Simulation summary

DFT-HSE06 run on cesium hexachlorotungstate(IV) (Cs2WCl6), (110)-oriented slab, ~7 Å thick, outermost Cl replaced by Br finished: ionization energy = 4.82 eV
r2SCAN+rVV10 run on α-gallium oxide (0001) (R-3c), 4.5 Å thick layer (remark: doubtful: it includes the strain energy of another functional's geometry) finished: surface energy = 1.55 J/m2
DFT-PBEsol run on FeCo2Pt (Pmmm), (110) surface, 6.3 Å film finished: work function = 5.21 eV
RPBE+D3 run on 4H-tin disulfide (P63mc), As(S) center (site 2 of 2), 1/16 substitution (remark: doubtful) finished: calculated widest gap near the Fermi level = 0.353 eV; vs measured: undoped SnS2 (4-layer polytype, P63mc): band gap = 2.22 eV (optical absorption)
DFT-HSE06 run on InSbSeTe2, 2D slab (remark: doubtful) finished: electron affinity = 4.78 eV
DFT-PBEsol run on SnSiO4 (100) (P-421m), 8.9 Å thick layer finished: electron affinity = 5.70 eV
DFT-PBE run on HfSnS4 (C2/m), 2D slab, 1-layer finished: ionization energy = 6.53 eV
DFT-PBEsol run on FeNiB2 (010) (Amm2), 8.6 Å thick layer finished: mean distance to the nearest neighbour = 1.926 Å, distance between the film's outermost nuclei = 7.085 Å, shortest distance between two atoms = 1.747 Å
PET-OMAD-S (machine-learned potential) run on chalcopyrite copper gallium diselenide (110), 3.9 Å thick layer finished: surface energy = 0.35 J/m2
DFT-PBEsol run on tetragonal tungsten disilicide, H(i)^{0} center, periodic cell with 27 atoms finished: density of states within about 0.4 eV of the Fermi level = 0.148 states/eV per atom
DFT-PBE run on MgPb4SnS6 (110) (P2/m), 3.6 Å thick layer finished: electron affinity = 3.56 eV
PET-MAD-S 1.6 (machine-learned potential) run on Ta3Ti (010) (Cmmm), 7.0 Å thick layer finished: surface energy = 2.46 J/m2
DFT-r2SCAN run on MgScGaO4 (11-20) (R3m), 6.6 Å thick layer finished: mean distance to the nearest neighbour = 1.927 Å, distance between the film's outermost nuclei = 5.258 Å, shortest distance between two atoms = 1.851 Å
DFT-PBEsol run on Ge5SiN8 (I-4), V(Ge)^{0} center (site 2 of 2), periodic cell with 28 atoms finished: net spin moment of the cell = 4.001 μB, largest spin moment on one atom = 0.478 μB
DFT (LDA) run on SnGe (100) (Pmma), H-capped slab of thickness 10.8 Å finished: electron affinity = 4.15 eV
DFT-PBE run on MoFeP (100) (Pnma), 5.9 Å thick layer (remark: doubtful) finished: mean distance to the nearest neighbour = 2.296 Å, distance between the film's outermost nuclei = 5.617 Å, shortest distance between two atoms = 2.174 Å